DFT results

formula	symmetry	method	result	observed
NbYF6	P-1, #2	r2SCAN	volume 15.2 Å³ per atom	-
GaMn3	Pm-3m, #221	r2SCAN	bulk modulus 72 GPa	-
Y2Si5	Cm, #8	r2SCAN	volume 19.9 Å³ per atom	-
WSi2(102) slab	Pnma, #62	r2SCAN	work function 4.51 eV	WSi2 (I4/mmm): work function = 4.62 eV
ZrRh2S5	C2/c, #15	r2SCAN+rVV10	volume 18.4 Å³ per atom	-
cassiterite (SnO2)	-	HSE06	volume 12.0 Å³ per atom	volume = 11.92 Å³/atom (diffraction)
BiCuSb2	P4/nmm, #129	r2SCAN+rVV10	volume 26.6 Å³ per atom	-
TiPb2O5	Pc, #7	r2SCAN+rVV10	density 8.78 g/cm³; energy above competing phases 40 meV/atom; cohesive energy 5.14 eV/atom; states at Fermi level 0.07 per eV per atom	-
Mn2TiC2	P-3m1, #164	r2SCAN	net magnetic moment 0.79 μB per atom	-
Pd3IrFeMn3	P4mm, #99	r2SCAN	density 10.64 g/cm³; energy above competing phases 215 meV/atom; cohesive energy 4.47 eV/atom; states at Fermi level 0.59 per eV per atom	-
InMg2O4	P1, #1	r2SCAN	volume 11.0 Å³ per atom	-
Ba4Sr2Sn3Tc3O18	P4/mmm	HSE06	largest atomic moment 1.57 μB; magnetisation 0.00 T; lead of parallel spins over the best other order -318 meV per magnetic atom	-
Ga6Se	Pbcm, #57	r2SCAN	volume 24.6 Å³ per atom	-
SnHfCo2O6	Ibca, #73	r2SCAN+U+rVV10	volume 11.6 Å³ per atom	-
V2Ta4Sr7O21	P1, #1	r2SCAN	largest atomic moment 1.40 μB; magnetisation 0.00 T; lead of parallel spins over the best other order -28 meV per magnetic atom	-
CmSI	P2_1/c, #14	HSE06	calculated band gap 3.13 eV	-